PET-OMAD-S+D3(BJ) (machine-learned potential) run on In2AlSb3 in P3m1, trigonal finished: compression modulus = 48 GPa
GFN1-xTB (tight binding) run on Al3PAs2 in I-4m2, tetragonal finished: compression modulus = 68 GPa
MACE-MPA-0 (machine-learned potential) run on ScGaN2 in R-3m, rhombohedral finished: compression modulus = 195 GPa
PET-OMat-S (machine-learned potential) run on Zr2NbGe6 in C222, orthorhombic finished: compression modulus = 119 GPa
PBEsol run on ScAlN2 in P4/mmm finished: compression modulus = 227 GPa
PET-OMAD-S (machine-learned potential) run on Sn2SiGe3 in Cm, monoclinic finished: compression modulus = 56 GPa
SevenNet-0 (machine-learned potential) run on spinel CdAl2S4 finished: compression modulus = 84 GPa [measured: CdAl2S4 (I-4): bulk modulus = 44.6 GPa (powder, high-pressure X-ray diffraction)]
PET-OMat-S (machine-learned potential) run on ZrNiSi4 in R-3m, rhombohedral finished: compression modulus = 121 GPa
PET-OMat-S (machine-learned potential) run on CoNi2GeSi2 in Pm finished: compression modulus = 167 GPa
PET-OMat-S (machine-learned potential) run on rhombohedral Bi finished: compression modulus = 28 GPa [measured: bulk modulus = 31.5 GPa (300 K)]
PBEsol run on CaSeO4 in Cmcm, orthorhombic finished: compression modulus = 58 GPa
PBE run on YSc4AlN6 in C2, monoclinic finished: compression modulus = 191 GPa